DFT results

r²SCAN+D3(BJ) run on TaMo3S7Te [P3m1] finished: N(E) within ~0.4 eV of E_F = 0.214 states/eV per atom
mBEEF run on Hf2TlC [P6_3/mmc], nitrogen at the carbon position, 1 out of 8 finished: N(E) within ~0.4 eV of E_F = 0.255 states/eV per atom
WC run on Ni3Ge(100) surface [I4/mmm], 9.0 Å slab finished: N(E) within ~0.2 eV of E_F = 0.959 states/eV per atom
HSE run on paraelectric barium aluminum oxide finished: atomic volume = 14.9 Å³/atom; vs experimental value: volume = 14.82 Å³/atom (diffraction)
TM run on MgCd3SeSTe2 [Cm] finished: atomic volume = 29.6 Å³/atom
HSE06+D3(BJ) run on tantalum(IV) selenide (TaSe2) [R-3m], 2D sheet, 3 layers thick finished: N(E) within ~0.2 eV of E_F = 0.465 states/eV per atom
GGA-PBEsol run on Ta5VC3 [P3m1], neutral vanadium monovacancy, vs. pure elements, 36 atoms/cell finished: E_f = 4.83 eV
r²SCAN run on Y6As5Bi(010) surface [C2/m], 6.2 Å slab finished: electron work function = 3.76 eV
HISS run on Hf2ZrNb2S10 [P3m1], neutral S vacancy (site 6 of 10), 45-atom cell finished: N(E) within ~0.4 eV of E_F = 0.345 states/eV per atom
GGA-PBEsol run on Ca2PdAu3In2 [P3m1], sodium at the calcium position (14-fold site), 1 out of 8 finished: N(E) within ~0.4 eV of E_F = 0.432 states/eV per atom
optB86b-vdW run on Ta4IrCo(101) surface [P4/mcc], 9.8 Å slab finished: electron work function = 4.60 eV
SevenNet-0 (machine-learned potential) run on TaMn2Ge [P4/mmm] (remark: doubtful: it relaxed to a cell whose proportions differ from the given one's by over 8%) finished: VRH shear modulus G = 46.54 GPa, E_VRH = 129.4 GPa, single-crystal elastic constant C11 = 226.6 GPa, single-crystal elastic constant C12 = 186.7 GPa, single-crystal elastic constant C13 = 181.7 GPa, single-crystal elastic constant C33 = 219.1 GPa
r²SCAN run on AgBS2 [R3c] finished: photon energy at which the absorption coefficient reaches 10 μm⁻¹ = 2.759 eV, reflectance (589 nm) = 20.28 %, optical constant n at 589 nm = 2.639, absorption index k at 589 nm = 0.001, optical constant n at 193 nm = 2.212, absorption index k at 193 nm = 1.160
GGA-PBEsol run on layered hexagonal MgMoN2, chromium at the magnesium position, 1 out of 8 finished: M_tot per cell = 4.002 μ_B, largest local magnetic moment (spin contribution) = 3.096 μ_B
TM run on RhPtCuAl [F-43m], iridium at the platinum position, 1 out of 8 (remark: doubtful: the cell isn't fully relaxed) finished: N(E) within ~0.4 eV of E_F = 0.521 states/eV per atom
DFT-LDA run on SnSTe [Pmc2_1] finished: N(E) within ~0.4 eV of E_F = 0.286 states/eV per atom
r²SCAN run on Sc4AsSb3 [Cmmm], tin at the antimony position (site 2 of 2), 1 out of 12 finished: energy of substitution = 1.33 eV
MACE-MPA-0 (machine-learned potential) run on SnSi3 [P1] finished: atomic volume = 21.2 Å³/atom
HSE06+D3 run on PtSSe [C2/m], 2D sheet, thickness 1 layer finished: cleavage energy = 0.33 J m⁻²
r²SCAN run on Ta2CSi [P6_3/mmc] finished: N(E) within ~0.4 eV of E_F = 0.314 states/eV per atom
r²SCAN run on ScPt5Zn4(110) surface [P4/mmm], 4.1 Å slab finished: N(E) within ~0.2 eV of E_F = 0.403 states/eV per atom
r²SCAN run on Hf3ZrCo4Zn4 [Cm] finished: formation energy = -0.33 eV/atom
optB88-vdW run on Zr2Sn3S5Se5 [P3m1] finished: computed widest gap in the density of states around E_F = 0.416 eV, computed highest occupied to lowest unoccupied eigenvalue gap = 0.416 eV
r²SCAN run on PdZn5 [Amm2] finished: atomic volume = 14.1 Å³/atom
r²SCAN run on Cs4RuO4 [I4/m], sulfur at the oxygen position, 1 out of 16 (remark: not the ground state) finished: M_tot per cell = 8 μ_B, largest local magnetic moment (spin contribution) = 1.159 μ_B
HSE run on Y3MnAl3Ge2 [P-62m], neutral yttrium-on-aluminum antisite, vs. pure elements, 27 atoms/cell (remark: not the ground state; doubtful: it includes the strain energy of another functional's geometry) finished: E_f = 1.55 eV
r²SCAN run on La2Y2Hf3 [Amm2] finished: mass density = 8.204 g cm⁻³, average nearest-neighbor distance ⟨d_NN⟩ = 3.281 angstrom, unit-cell parameter a = 4.747 angstrom, b = 4.739 angstrom, c-axis length = 35.67 angstrom, average distance from Y to its 12 nearest neighbors = 3.536 angstrom
WC run on Co2WSi3 [P-4m2], molybdenum at the tungsten position, 1 out of 4 (remark: doubtful: it includes the strain energy of another functional's geometry) finished: energy of substitution = -0.23 eV
HSE run on wurtzite GaN [P63mc], Cu substituting for Ga, 1 in 18 finished: M_tot per cell = 2 μ_B, largest local magnetic moment (spin contribution) = 0.757 μ_B
HSE run on Ti8Sn [I4/mmm], neutral Sn-on-Ti antisite (next to 2 Sn and 10 Ti), 27-atom cell finished: N(E) within ~0.4 eV of E_F = 0.757 states/eV per atom
r²SCAN run on Ca2LaCu4Si4 [C2/m], Ag substituting for Cu (3-fold site), 1 in 12 finished: unit-cell parameter a = 5.911 angstrom, b = 23.60 angstrom, c-axis length = 4.154 angstrom, mean dopant–neighbour distance over the 3 closest atoms = 2.491 angstrom, relative change in mean atomic volume = 1.197 %
optB88-vdW run on L10 NbIr finished: N(E) within ~0.4 eV of E_F = 0.860 states/eV per atom